When a neutral Se self-interstitial (Se_i) in NaBiSe2 (R3m) (32-site supercell) is calculated with GGA-PBEsol, the maximum atomic displacement in the host lattice is 0.123 Å.
We ran revPBE on the (100) surface of TiO2-II (Pbcn) (9.1 Å film) (remark: doubtful: it includes the strain energy of another functional's geometry) and found that its specific surface energy is 0.98 J m-2. In experiments on TiO2 (rutile, P42/mnm), the mean surface energy is 2.2 J/m² (anhydrous surface).
We ran rev-vdW-DF2 on inverse Heusler Mn2RuSi (remark: doubtful) and found that its density of states N(E) averaged over approximately EF ± 0.4 eV is 0.492 states/eV per atom and its maximum site-projected spin moment is 2.460 Bohr magnetons.
We ran PBE+D3(BJ) on Hg at the Al position (HgAl) in Cu2GaAlS4 (I-4) (1/4 substitution) (remark: doubtful) and found that its total magnetization of the cell is 0.305 Bohr magnetons and its maximum site-projected spin moment is 0.043 Bohr magnetons.
When a neutral Mo-on-Se antisite in WMoS2Se2 (P-6m2) (24-atom cell) is calculated with GGA-PBE, the total magnetization of the cell is 2 Bohr magnetons and the maximum site-projected spin moment is 1.406 Bohr magnetons.
When the (010) beta-FeB surface (Pnma) (thickness t = 8.8 Å) is calculated with CHGNet 0.3.0 (machine-learned potential), the specific surface energy is 1.66 J m-2.
When the (001) In2MoO6 surface (P42/mnm) (thickness t = 19.3 Å) is calculated with GGA-PBE, the specific surface energy is 1.07 J m-2.
We ran GGA-PBE on the (010) surface of Si2N2O (Cmc21) (5.5 Å film) and found that its valence band maximum below the vacuum level is 6.36 eV.
When a nanosheet of SnBiSbTe4 (R3m) (2-layer stack) is calculated with WC (remark: doubtful), the valence band maximum below the vacuum level is 4.84 eV.
We ran GGA-PBE on the (101) CoSn2 surface (I4/mcm) (thickness t = 6.1 Å) and found that its density of states N(E) averaged over approximately EF ± 0.2 eV is 0.718 states/eV per atom.
When Ge5C3 (P-43m) is calculated with r²SCAN, the cell length a is 4.866 Å.
We ran HSE06 on a neutral vacancy on the Al sublattice (VAl) (site 3 of 3) in ordered Ga0.25Al0.75N (P3m1) (32-site supercell) and found that its theoretical largest energy gap near the Fermi level is 1.711 eV, its theoretical E_gap (HOMO-LUMO) is 0.885 eV, its total magnetization of the cell is 3 Bohr magnetons and its maximum site-projected spin moment is 0.506 Bohr magnetons. In the lab, Ga0.25Al0.75N (alloy, wurtzite, P63mc) shows a band gap of 5.25 eV (film, 300 K, deep-UV photoluminescence).
We ran LDA on a neutral vacancy on the Si sublattice (VSi) in willemite-II Si3N4 (28-site supercell) and found that its total magnetization of the cell is 4 Bohr magnetons and its maximum site-projected spin moment is 0.599 Bohr magnetons.
We ran GGA-PBEsol on the (010) ordered RuP0.5As0.5 surface (Pmc21) (thickness t = 19.4 Å) and found that its theoretical Eg is 0.00 eV.
When a neutral Sn-on-S antisite (next to 6 Pb) in Pb2SnS3 (P-3m1) (24-atom cell) is calculated with GGA-PBE, the theoretical largest energy gap near the Fermi level is 0.283 eV and the theoretical E_gap (HOMO-LUMO) is 0.000 eV.
We ran PET-OMAD-S (machine-learned potential) on a neutral vacancy on the Ru sublattice (VRu) in CsCl-type RuSi (32-atom supercell, Ru-rich conditions) and found that its formation energy is 2.22 eV.
When a nanosheet of GeS (R3m) (2-layer stack) is calculated with LDA (remark: doubtful), the conduction band minimum below the vacuum level is 5.01 eV. When GeS (Pnma) is measured, the electron affinity is 4.11 eV (photoemission ionisation energy minus band gap).
When the (10-10) wurtzite GaAs surface (thickness t = 13.8 Å) is calculated with GGA-PBEsol, the specific surface energy is 0.59 J m-2. When GaAs (F-43m) is measured, the surface energy is 0.76 J/m² ((110) face, fracture surface energy).
When ordered CoSi0.25Ge0.75 (R3) is calculated with r²SCAN, the mean atomic volume is 11.6 Å³/atom.
We ran PET-MAD-S 1.6 (machine-learned potential) on Ge3Si2C (Imm2) and found that its shear modulus (VRH average) is 61.67 GPa, its E_Hill is 154.1 GPa, its Poisson's ratio (Voigt–Reuss–Hill average) is 0.249, its empirically predicted hardness HV is 9.312 GPa, its longitudinal wave speed cL in a polycrystal is 6.419 km s⁻¹ and its transverse elastic wave velocity in the polycrystal is 3.709 km s⁻¹.
We ran PET-OMat-S (machine-learned potential) on ordered Zr0.5Ti0.5S2 (P21/m) and found that its mean atomic volume is 19.2 Å³/atom.
When P-AuBr is calculated with PBE+D3(BJ) (remark: doubtful), the directionally averaged hole effective mass (harmonic mean) is 0.704 m₀.
We ran revPBE on the (100) Nb2WMo2 surface (C2/m) (thickness t = 6.5 Å) and found that its workfunction is 2.87 eV.
We ran LDA on a nanosheet of ordered GaTe0.5Se0.5 (P-3m1) (4-layer stack) and found that its valence band maximum below the vacuum level is 4.71 eV.
We ran LDA on the (100) MoPt2-type VNi2 surface (thickness t = 6.2 Å) and found that its density of states N(E) averaged over approximately EF ± 0.2 eV is 1.196 states/eV per atom.
We ran GGA-PBEsol on the (010) In3Al2GaP3As3 surface (Cm) (thickness t = 12.3 Å) and found that its specific surface energy is 0.74 J m-2.
When the (100) TiAu3 surface (I4/mmm) (thickness t = 6.4 Å) is calculated with GGA-PBE, the specific surface energy is 1.19 J m-2.
We ran vdW-DF-cx on the (010) TaW surface (Cmmm) (thickness t = 13.9 Å) and found that its theoretical Eg is 0.00 eV.
When a sheet of GeSb2Te4 (R3m) (1 layer) is calculated with rev-vdW-DF2 (remark: doubtful), the valence band maximum below the vacuum level is 4.76 eV.
When the (11-20) Ga2NP surface (R3m) (thickness t = 7.0 Å) is calculated with GGA-PBEsol, the ⟨dNN⟩ is 2.010 Å, the slab thickness between the outermost nuclei is 6.345 Å and the shortest interatomic distance is 1.876 Å.
When the (110) Al2CoCu surface (P4/mmm) (thickness t = 6.0 Å) is calculated with LDA, the workfunction is 4.88 eV.
When the (010) ordered Ge0.5Si0.5O2 surface (P21212) (thickness t = 4.7 Å) is calculated with GGA-PBEsol, the valence band maximum below the vacuum level is 7.77 eV.